Task: estimate the PBEsol result for Sr3O2Se [I4/mmm].
Answer: mass density 4.696 g/cm3, mean nearest-neighbor separation 2.547 Å, a-axis length 4.011 Å, c-axis length 16.43 Å and average distance from the Sr site to its first coordination shell 2.732 Å

Q: What does PBE give for theta-alumina (+4.5% uniaxial strain along [010], other dimensions held) (remark: doubtful)?
A: The harmonic mean of the directional hole effective masses is 6.914 m_0.

Q: What does r2SCAN give for Sn9C [Cm]?
A: The N(E) within ~0.2 eV of EF is 0.119 states/eV per atom.

Task: estimate the PET-OMAD-S (machine-learned potential) result for Ta4WZrC6 [P3m1] (remark: without LO-TO splitting).
Answer: ω_max(Γ) 707 1/cm

Task: estimate the PBE result for PtAu [P-6m2].
Answer: bulk modulus B0 187 GPa

Task: estimate the PBE0@PBE result for CaAg2GeO4 [I-42m] (+2.4% uniaxial strain along [100]).
Answer: calculated Eg 2.6 eV

Task: estimate the r2SCAN result for shandite-type Rh3Pb2Se2.
Answer: formation energy from the elements -0.4 eV per atom

Task: estimate the PBE+D4 result for Mg7La [P4/mmm] (+2% biaxial strain in the (001) plane).
Answer: N(EF) 0.493 states/eV per atom and mean in-plane normal stress in the tension-positive convention 0.954 GPa

Task: estimate the r2SCAN result for wurtzite-stannite Li2CdGeS4.
Answer: atomic volume 21 Å^3/atom
Experiment gives Li2CdGeS4 (Pmn21) a volume of 21.10 Å³/atom (296 K, diffraction).

Q: What does r2SCAN give for Ti2InN MAX phase (-2.25% uniaxial strain along [11-20], other dimensions held)?
A: The N(E) within ~0.2 eV of EF is 0.486 states/eV per atom, the E(ε) − E(0) is 6.750 meV/atom and the uniaxial stress (tension positive) is -6.860 GPa.

Task: estimate the r2SCAN+rVV10 result for Sb2Te2S [R3m] (remark: doubtful: it includes the strain energy of another functional's geometry).
Answer: formation energy from the elements -0.2 eV per atom

Q: What does PBEsol give for HfTi2VSe8 [Pmmm]?
A: The net magnetization is 0.1 μ_B/atom.